First-principles data

crystal, symmetry, theory, G-modulus [GPa], elastic modulus [GPa], lateral contraction ratio ν, crystal density [g cm⁻³], K [GPa], Ranganathan–Ostoja-Starzewski anisotropy index, observed
CrIr3, Pmmn, r2SCAN, 167, 421, 0.26, 19, 297, 0.17, -
RbV3O6(SeO3)2, P63, r2SCAN, 22.4, 56.9, 0.27, 3.88, 35.1, 0.70, -
BaBS3, P1, r²SCAN+rVV10, 10.5, 26.8, 0.28, 3.23, 13.4, 4.1, -
Cs3Mo6O2(PO4)2(P2O7)4, P-1, r²SCAN+U, 37.1, 88.5, 0.19, 3.69, 42.6, 1.4, -
LaAg, Cmcm, r2SCAN, 9.2, 26.1, 0.41, 7.13, 48.8, 2.6, "LaAg (Pm-3m): bulk modulus = 48.9 GPa (270 K, from measured elastic constants)"
C18H14N4, P-1, r²SCAN+rVV10, 6.3, 16.6, 0.31, 1.39, 11.8, 3.7, -
YSc4Zr, Amm2, r2SCAN, 33.8, 84.7, 0.25, 3.86, 57.3, 0.08, -
Sc2Co3Ni, R-3m, r2SCAN, 61.3, 161, 0.31, 6.59, 139, 0.62, -
In2GeTe, I-42d, r²SCAN+rVV10, 20.8, 54.1, 0.30, 5.54, 45.4, 0.65, -
Ba3Rh2WO9, P63/mmc, r2SCAN, 62.7, 164, 0.31, 7.70, 144, 0.12, -
SrSb2F12, C2, r²SCAN+rVV10, 5.8, 15.5, 0.35, 4.16, 16.3, 7.2, -
bikitaite (LiAlSi2O6·H2O), P1, r2SCAN, 37.0, 91.5, 0.24, 2.30, 56.8, 0.41, "density = 2.28 g/cm³ (bikitaite, calculated from X-ray cell)"
PtSnO4, I41md, r2SCAN, 86.2, 230, 0.33, 9.10, 225, 4.7, -
SrScZn4, P6/mmm, r2SCAN, 36.3, 90.2, 0.24, 5.24, 56.6, 1.1, -
Hf3InB, Pm-3m, r2SCAN, 95.2, 230, 0.21, 11.4, 132, 0.24, -
SrAu2Sn, P63/mmc, r2SCAN, 21.3, 56.3, 0.32, 9.88, 46.8, 0.64, -